Simulation summary

Formula; Space group; System; Theory; Remark; Result; measured
RuCo; Cmmm, #65; -; r2SCAN; -; "average DOS within approximately ±0.2 eV of the Fermi level 0.988 states/eV per atom; average Fermi velocity 4.752 10⁵ m/s; spin polarization around the Fermi energy -29.80 %; maximum local spin moment 2.118 μ_B"; -
LuGa3; Pm-3m; -; PBE; -; "average DOS within approximately ±0.2 eV of the Fermi level 0.381 states/eV per atom; average Fermi velocity 8.024 10⁵ m/s; isotropically averaged Drude plasma energy 7.250 eV; direction-averaged ρλ 9.169 10⁻¹⁶ Ω m²"; -
NbPtSe2Te2; Pm, #6; -; rev-vdW-DF2; -; average DOS within approximately ±0.2 eV of the Fermi level 0.647 states/eV per atom; -
ZrNi2; Fd-3m; -; PBEsol; -; average DOS within approximately ±0.2 eV of the Fermi level 1.017 states/eV per atom; -
GeVCSn; R3m, #160; -; rev-vdW-DF2; -; "average DOS within approximately ±0.2 eV of the Fermi level 0.594 states/eV per atom; average Fermi velocity 5.043 10⁵ m/s"; -
Hf4W3; Imm2, #44; at the lattice parameters of Hf4Nb3; PBE; -; average DOS within approximately ±0.2 eV of the Fermi level 1.179 states/eV per atom; -
LaYCo4P4; C2/m; no spin; WC; -; average DOS within approximately ±0.2 eV of the Fermi level 1.216 states/eV per atom; -
Co5Ag2Cu; P3m1, #156; (0001) biaxial strain, ε∥ = -2.25%, ε⊥ = 0; PBEsol; -; "average DOS within approximately ±0.2 eV of the Fermi level 0.797 states/eV per atom; spin polarization around the Fermi energy -59.13 %; maximum local spin moment 1.607 μ_B; energy relative to the unstrained structure 19.90 meV per atom; average in-plane stress (σxx + σyy)/2 (tensile > 0) -12.28 GPa"; -
Nb2RuCu; P4/mmm, #123; -3% uniaxial deformation along [001], cell otherwise fixed; PBEsol; -; "average DOS within approximately ±0.2 eV of the Fermi level 0.772 states/eV per atom; average Fermi velocity 3.140 10⁵ m/s; energy relative to the unstrained structure 11.71 meV per atom; uniaxial stress (tension positive) -8.244 GPa"; -
Sr2TiTaO6; P4/mmm, #123; uniaxial strain ε = +3% along [100]; PBE+rVV10L; -; average DOS within approximately ±0.2 eV of the Fermi level 0.229 states/eV per atom; -
Fe7Pd; Cmmm, #65; -; PBEsol; -; "average DOS within approximately ±0.2 eV of the Fermi level 0.930 states/eV per atom; spin polarization around the Fermi energy 0.59 %; maximum local spin moment 2.689 μ_B"; -
YSe; Fm-3m; on the lattice of YTe; LDA; -; "average DOS within approximately ±0.2 eV of the Fermi level 0.631 states/eV per atom; average Fermi velocity 6.951 10⁵ m/s"; -
TiCo; Pm-3m; -0.75% biaxial strain in the (001) plane; LDA; -; "average DOS within approximately ±0.2 eV of the Fermi level 1.370 states/eV per atom; average Fermi velocity 3.137 10⁵ m/s; maximum local spin moment 0.000 μ_B"; -
Sn3SSe5; P3m1, #156; at the lattice parameters of Pt3SSe5; LDA; -; average DOS within approximately ±0.2 eV of the Fermi level 0.274 states/eV per atom; -
In2NAs; R3m, #160; -; r2SCAN; -; "average DOS within approximately ±0.2 eV of the Fermi level 0.165 states/eV per atom; average Fermi velocity 3.939 10⁵ m/s"; -
SrAg4As2; R-3m, #166; -; SCAN; -; average DOS within approximately ±0.2 eV of the Fermi level 0.082 states/eV per atom; -
W2Nb3; Fmmm; +2% biaxial strain in the (001) plane, other dimensions held; PBE; -; average DOS within approximately ±0.2 eV of the Fermi level 0.819 states/eV per atom; -
TaV2MoSe6; R3, #146; -; PBE; doubtful; "average DOS within approximately ±0.2 eV of the Fermi level 0.480 states/eV per atom; maximum local spin moment 1.905 μ_B"; -
AuTlSe2; I-4m2, #119; +0.5% equibiaxial strain in (001); PBEsol; -; "average DOS within approximately ±0.2 eV of the Fermi level 0.711 states/eV per atom; average Fermi velocity 4.295 10⁵ m/s; energy relative to the unstrained structure 0.001 meV per atom; average in-plane stress (σxx + σyy)/2 (tensile > 0) 0.090 GPa"; -
VSiC2; P63mc, #186; uniaxial strain ε = -1.5% along [1-100]; r2SCAN; -; "average DOS within approximately ±0.2 eV of the Fermi level 0.467 states/eV per atom; energy relative to the unstrained structure 2.806 meV per atom; uniaxial stress (tension positive) -5.422 GPa"; -
BaCaSi4; P2/m; +1% uniaxial strain along [010]; PBE; -; "average DOS within approximately ±0.2 eV of the Fermi level 0.202 states/eV per atom; energy relative to the unstrained structure 0.675 meV per atom; uniaxial stress (tension positive) 0.860 GPa"; -
Fe2CoPd; P4/mmm; -0.8% uniaxial strain along [100]; PBE; -; "average DOS within approximately ±0.2 eV of the Fermi level 0.735 states/eV per atom; average Fermi velocity 3.345 10⁵ m/s; spin polarization around the Fermi energy -60.57 %; maximum local spin moment 2.866 μ_B; energy relative to the unstrained structure 0.573 meV per atom; uniaxial stress (tension positive) -1.521 GPa"; -
hcp Ni; P63/mmc, #194; -; r2SCAN; -; "average DOS within approximately ±0.2 eV of the Fermi level 1.428 states/eV per atom; spin polarization around the Fermi energy -80.10 %; maximum local spin moment 0.807 μ_B"; Ni (Fm-3m): ordered moment 0.6 μB (for Ni, reduced to saturation at 0 K)
TaSiC2; P3m1, #156; -; LDA; -; "average DOS within approximately ±0.2 eV of the Fermi level 0.508 states/eV per atom; average Fermi velocity 3.239 10⁵ m/s"; -
TiWCo4; F-43m, #216; -; PBEsol; -; "average DOS within approximately ±0.2 eV of the Fermi level 1.623 states/eV per atom; spin polarization around the Fermi energy -12.99 %; maximum local spin moment 0.351 μ_B"; -
HfTiNbVN4; P2/m, #10; -; PBEsol; -; "average DOS within approximately ±0.2 eV of the Fermi level 0.469 states/eV per atom; spin polarization around the Fermi energy 1.89 %; maximum local spin moment 0.552 μ_B"; -
Fe2Co3Pt3; P-4m2, #115; +1.6% equibiaxial strain in (001); PBE; -; "average DOS within approximately ±0.2 eV of the Fermi level 0.791 states/eV per atom; spin polarization around the Fermi energy -56.57 %; maximum local spin moment 3.074 μ_B; energy relative to the unstrained structure 4.468 meV per atom; average in-plane stress (σxx + σyy)/2 (tensile > 0) 3.720 GPa"; -
MgLi2SiO4; P-3m1; -; PBE; -; average DOS within approximately ±0.2 eV of the Fermi level 0.465 states/eV per atom; -
CeNi2Ge2; I4/mmm, #139; -; PBEsol; doubtful; average DOS within approximately ±0.2 eV of the Fermi level 1.484 states/eV per atom; -
Zr2HfC3; I4/mmm, #139; at the lattice parameters of Zr2TaC3; PBE; -; "average DOS within approximately ±0.2 eV of the Fermi level 0.138 states/eV per atom; isotropically averaged Drude plasma energy 3.040 eV; intraband plasma frequency ωp (E ∥ ab) 3.009 eV; free-carrier plasma energy in the c direction 3.100 eV; direction-averaged ρλ 33.00 10⁻¹⁶ Ω m²; ρ0λ within the basal plane 33.66 10⁻¹⁶ Ω m²"; -
Nb; Im-3m; -; LDA; -; "average DOS within approximately ±0.2 eV of the Fermi level 1.469 states/eV per atom; average Fermi velocity 5.767 10⁵ m/s; isotropically averaged Drude plasma energy 9.646 eV; direction-averaged ρλ 3.766 10⁻¹⁶ Ω m²"; plasma energy 7.91 eV (from infrared Drude fit, optical), product of resistivity and mean free path 3.72 10⁻¹⁶ Ω m² (the material constant of Mayadas et al.)
ZrTiS4; I-4m2, #119; -; LDA; doubtful; average DOS within approximately ±0.2 eV of the Fermi level 0.123 states/eV per atom; -